Computed values

* Y4SiGeSe2 (space group Cmmm): PET-OMat-S (machine-learned potential) formation energy from the elements -1.38 eV/atom
* Li2TaO3 (space group C2/c): RPA@r2SCAN formation energy from the elements -2.50 eV/atom
* orthorhombic Sc4Bi3Se (space group Cmmm), ordering with Immm symmetry, 42% of pairs unlike: SevenNet-0 (machine-learned potential) formation energy from the elements -0.97 eV/atom
* monoclinic Ta7Cr (space group C2/m): PET-OMat-S (machine-learned potential) formation energy from the elements 0.04 eV/atom
* ZrRhAu (space group I4mm): DFT-r2SCAN formation energy from the elements -0.73 eV/atom
* rhombohedral Ca4PdSe6 (space group R-3c): DFT (LDA) (remark: doubtful: it includes the strain energy of another functional's geometry) formation energy from the elements -1.59 eV/atom
* cubic WSi (space group P2_13): OFR2 formation energy from the elements -0.16 eV/atom
* TaMo3Te8 (space group Imm2): vdW-DF2 (remark: doubtful: it includes the strain energy of another functional's geometry) formation energy from the elements 0.02 eV/atom
* monoclinic HfSn2S6 (space group C2/m): rev-vdW-DF2 formation energy from the elements -0.88 eV/atom
* Mn2IrO4 (space group P2/m): DFT-r2SCAN formation energy from the elements -1.36 eV/atom
* In4Se3 (space group Pnnm): DFT-r2SCAN formation energy from the elements -0.56 eV/atom
* 1T-tungsten diselenide (space group P-3m1): DFT (LDA) (remark: doubtful: it includes the strain energy of another functional's geometry) formation energy from the elements -0.33 eV/atom; vs experimental value: WSe2 (P63/mmc): formation enthalpy -185.3 kJ/mol (298 K)
* BaAuO2 (space group Cmmm): DFT (LDA) (remark: doubtful: it includes the strain energy of another functional's geometry) formation energy from the elements -1.54 eV/atom
* BaSr3O4 (space group Cmmm): mBEEF formation energy from the elements -2.92 eV/atom
* B1 magnesium sulfide: DFT-PBEsol formation energy from the elements -1.49 eV/atom; vs experimental value: formation enthalpy -345 kJ/mol (298 K, thermochemical tables)
* orthorhombic NbIrSi (space group Pnma): DFT-HSE06 formation energy from the elements -1.04 eV/atom